DFT results

| Formula | Space group | System | Method | Remark | Result | experimental value |
|---|---|---|---|---|---|---|
| rhombohedral B2AsSb | R3m | - | PBE | - | lattice parameter a 3.577 Å; lattice constant c 17.55 Å; calculated density 5.591 g/cm3; mean nearest-neighbor separation 2.134 Å; separation of the closest pair of atoms 2.072 Å | - |
| PdInSn | P3m1 | (11-20) surface, 5.1 Å film | r2SCAN | doubtful | DOS near EF (about ±0.2 eV) 0.610 states/eV per atom | - |
| (110)-oriented NaCl-type TlBr surface | - | t_film = 9.3 Å | PBEsol | - | electron affinity (EA) 2.8 eV | - |
| hexagonal Si2CGe | P63mc | neutral point defect Ge_Si (4-fold site), 32-atom host supercell, chemical potentials taken from the elemental phases | WC | doubtful: it includes the strain energy of another functional's geometry | formation energy E_f 0.5 eV | - |
| MoSe2 | - | sheet | GFN1-xTB (tight binding) | - | calculated Eg 1.3 eV | - |
| fluorite-type LaH2 | - | - | PBEsol | - | volume 15 Å³ per atom | volume 15.09 Å³/atom (diffraction) |
| Sn2SSe3 | P21/m | - | rev-vdW-DF2 | - | heat of formation -0.4 eV per atom | - |
| (110)-oriented cubic VCoSi surface | F-43m | t_film = 5.7 Å | PBE | - | work function φ 4.4 eV | - |